First-principles data

With HSE06 hybrid DFT, we obtain for calcium hexafluorotitanate (Fm-3m, no. 225) (+1% equibiaxial strain in (001)) a theoretical smallest direct gap of 7.001 eV, an energy relative to the unstrained cell of 1.219 meV/atom and a mean in-plane stress, positive in tension of 1.571 GPa.
Calculations on CdIrF6 (R-3) with DFT-LDA yield a volume of 12.0 Å³/atom.
With DFT-LDA, we obtain for bcc potassium a bulk modulus of 8 GPa. Experimentally, it has a bulk modulus of 3.18 GPa (bcc).
Calculations on Sc5GaN6 (P4/mmm, no. 123) (in the Sc5InN6 lattice) with WC yield a theoretical smallest direct gap of 0.150 eV.
Calculations on Sn3Ge2SiN8 (R3m, no. 160) (-0.5% axial strain in the [1-100] direction) with BEEF-vdW yield a theoretical smallest direct gap of 0.932 eV.
Calculations on tantalum phosphide (Cmcm, no. 63) (+1% equibiaxial strain in (001)) with DFT (PBEsol) yield a theoretical band gap of 0.00 eV. Experimentally, unstrained TaP (I41md) has a band gap of 0 eV (metallic, no gap).
Calculations on B2 TiAu (Pm-3m, no. 221) (pressure: 5 GPa) with AM05 yield a density of states within about 0.2 eV of the Fermi level of 1.673 states/eV per atom, a mean Fermi velocity of 2.722 10⁵ m/s and a largest spin moment on one atom of 0.000 μB. Experimentally, TiAu (orthorhombic Pmma) at ambient pressure has an ordered moment of 0.15 μB (for Ti, neutron diffraction).
Calculations on manganese disulfide (P-3m1, no. 164) with DFT-LDA yield a net magnetic moment of 0.77 μB/atom.
Calculations on SnZn7S7Se (P3m1, no. 156) with PET-MAD-S 1.6 (machine-learned potential) (remark: without LO-TO splitting) yield a highest zone-center phonon frequency of 323 cm-1.
With rVV10, we obtain for C6H6Se4 (P21) (at 2 GPa) a volume of 12.5 Å³/atom.
Calculations on HgO (P3221) (-1% uniaxial strain along [11-20]) with r2SCAN+D4 yield a theoretical smallest direct gap of 1.844 eV.
Calculations on tin sesquiselenide (C2/c, no. 15) with DFT (PBEsol) yield a density of 6.091 g/cm³, a mean distance to the nearest neighbour of 2.611 Å, a lattice constant a of 9.230 Å, a lattice constant b of 7.204 Å, a lattice constant c of 8.085 Å and a β of the conventional cell of 105.8 °.
With MACE-MPA-0 (machine-learned potential), we obtain for VFeIrNi (Pmmm, no. 47) (+1% equibiaxial strain in (001)) a volume of 12.6 Å³/atom.
Calculations on Sn3Sc2Se3Te3 (C2/m, no. 12) with HSE06 hybrid DFT (remark: doubtful: the gap is so narrow that the bands may be crossed or inverted) yield a theoretical band gap of 0.13 eV.
With PET-OMat-S+D3(BJ) (machine-learned potential), we obtain for In4Al2SbAs5 (P3m1, no. 156) an elastic constant C44 of 21.54 GPa, a Poisson's ratio (Hill average) of 0.308, a Vickers hardness (empirical estimate) of 3.641 GPa, a longitudinal speed of sound in a polycrystal of 4.140 km/s, a transverse speed of sound in a polycrystal of 2.180 km/s and an elastic Debye temperature of 240.3 K.
Calculations on MgCd2Zn3Te6 (Pmm2, no. 25) with SCAN (remark: doubtful: it includes the strain energy of another functional's geometry) yield a formation energy of -0.55 eV/atom.
With rev-vdW-DF2, we obtain for In3GeN (Pm-3m, no. 221) (pressure: 12 GPa) a density of states within about 0.2 eV of the Fermi level of 0.205 states/eV per atom.
Calculations on Al4SnSb2Se (I-42m, no. 121) (in the Ga4SnSb2Se lattice) with HSE06 hybrid DFT yield a theoretical smallest direct gap of 1.573 eV and a hole mass (harmonic mean over directions) of 0.299 m_e.
Calculations on W2AuSe4 (Fd-3m, no. 227) with DFT-LDA yield a volume of 20.9 Å³/atom.
With HSE06 hybrid DFT, we obtain for BiVF6 (R-3, no. 148) a formation energy of -2.92 eV/atom.
Calculations on Ti5CoZn4 (P4/mmm, no. 123) with r2SCAN+rVV10 yield a theoretical band gap of 0.00 eV.
Calculations on Na2IrF6 (P-31m) (-0.5% biaxial strain in the (0001) plane) with DFT (PBEsol) yield a net magnetic moment of 0.11 μB/atom.
Calculations on zinc germanium nitride (R3m, no. 160) with DFT (PBEsol) (remark: without LO-TO splitting) yield a highest zone-center phonon frequency of 780 cm-1. When ZnGeN2 (Pna21) is measured, the highest zone-centre phonon is 785.9 cm⁻¹ (single crystal, polarized micro-Raman).
Calculations on wadsleyite (magnesium orthosilicate) (Imma, no. 74) (pressure: 5 GPa) with DFT (PBEsol) yield a median energy of the optical transitions of 12.31 eV.
With HSE06 hybrid DFT, we obtain for Zr2RuGe2 (P4/mbm, no. 127) (ε = +1% along [110], all other strain components zero) a theoretical band gap of 0.00 eV.
With DFT (PBEsol), we obtain for cristobalite-type germanium dioxide (P41212, no. 92) (remark: doubtful) a volume of 14.9 Å³/atom. Experimentally, GeO2 (P42/mnm) has a volume of 9.21 Å³/atom (diffraction).
With HSE06+D3, we obtain for C10H6Br2N2O4 (P-1, no. 2) (pressure: 1 GPa) a longest distance from O to its first shell of neighbours of 1.225 Å and a change in volume of -7.809 %.
With HSEsol, we obtain for AlMo5 (Cmmm, no. 65) a theoretical band gap of 0.00 eV.
With r2SCAN meta-GGA, we obtain for In2Al5P5N2 (R3m, no. 160) a density of 3.463 g/cm³, a mean distance to the nearest neighbour of 2.213 Å, a lattice constant a of 3.740 Å, a lattice constant c of 65.02 Å and a mean distance from the N site to its 4 nearest neighbours of 2.130 Å.
Calculations on K2TeO2F4 (I4/m) with HLE16 yield a mean electronic relative permittivity of 1.937, a long-wavelength refractive index (mean over directions) of 1.392 and a birefringence (extraordinary less ordinary index) of 0.055.
With HSE06 hybrid DFT, we obtain for AuZn2Ag (P4/mmm) (remark: doubtful: it includes the strain energy of another functional's geometry) a formation energy of -0.15 eV/atom.
Calculations on CeAgCd2 (P42/mmc, no. 131) with DFT (PBEsol) yield a volume of 22.7 Å³/atom.